First-principles data

Formula, Symmetry, System, Theory, Remark, Cell volume per atom [Å³ per atom], lab value
SrAu2Zn2, P4/nmm, -, PBEsol+D3(BJ), -, 20, -
CrCo2PdN, P4/mmm, -, PET-OMat-S (machine-learned potential), -, 11, -
Ti6In2N, P-3m1, at 1.5 gigapascals, DFT-PBEsol, -, 16, -
Sc6Ru4FeCo, P4/mmm, +3% uniaxial strain along [100], DFT (r2SCAN), doubtful, 16, -
Pb3Cd2Sn3S8, Cm, -, PET-OMAD-S (machine-learned potential), -, 23, -
CO2, P4_2/mnm, -, HSE06+D3, doubtful: two programs disagree under rVV10, 15, "CO2 (Pa-3): volume = 14.82 Å³/atom (150 K, diffraction)"
CdS, P3m1, -, Stillinger-Weber (force field), -, 25, CdS (F-43m): volume = 24.81 Å³/atom (diffraction)
CuNiO2, Pmmm, under uniaxial strain of +0.5% in the [010] direction, PET-OMat-S (machine-learned potential), -, 11, -
Mg4SSe2Te, C222, -0.8% uniaxial strain along [001], DFT (r2SCAN), -, 27, -
Mn3Fe2IrSi6, C2/m, -, r2SCAN+rVV10, -, 11, -
NaSO4, P-1, -, DFT-PBEsol, -, 13, "volume = 12.66 Å³/atom (150 K, diffraction)"
ScNi2Zn, P4/mmm, -, DFT-PBEsol, -, 13, -
PdSn, P6/mmm, -, MACE-MPA-0 (machine-learned potential), -, 21, PdSn (Pnma): volume = 18.74 Å³/atom (diffraction)
Hf6N6TeS2, P-31m, -, hybrid DFT (HSE06), -, 15, -
CsLiOsO4, I-4, -, hybrid DFT (HSE06), -, 22, -
delafossite PdCoO2, R-3m, -, DFT (r2SCAN), -, 10, -
AuAg2Te2, C2/m, -, DFT-PBEsol, -, 23, -
ZrNi4In, F-43m, -, PBEsol+U, -, 13, -
Fe5Co3B8, Cm, -, DFT-PBEsol, -, 8, -
CdZnSeTe, R3m, -, WC, -, 28, -
MgHgS2, Cm, -, PET-OMat-S (machine-learned potential), -, 25, -
SnZrO3, Amm2, -, DFT-PBEsol, -, 14, -
TiNbSn2As2, P4mm, -, TM, doubtful: the cell isn't fully relaxed, 19, -
MgLaYAl, P4_2/mmc, -, DFT (r2SCAN), -, 27, -
Au2CdGeSe2Te2, Fmm2, -, PET-OMAD-S (machine-learned potential), -, 28, -
GeS2, I-42d, -, PBEsol+D3(BJ), doubtful: it relaxed to a cell whose proportions differ from the given one's by over 8%, 22, volume = 22.88 Å³/atom (diffraction)
Pd6S, R-3m, -, GFN1-xTB (tight binding), -, 15, -
LiVPtHg, F-43m, -, optB88-vdW, -, 16, -
Hg2Cd2S3Te, P4mm, -, TPSS, -, 24, -
MnFe2PdNi2, Pmmm, at 1.5 gigapascals, DFT-PBEsol, -, 12, -
Lu3ScSb4, Pm-3m, +3% uniaxial strain along [111], DFT (r2SCAN), -, 28, -
FeNi9Zn2, P4/mmm, -3% (001) biaxial strain, DFT-PBEsol, -, 10, -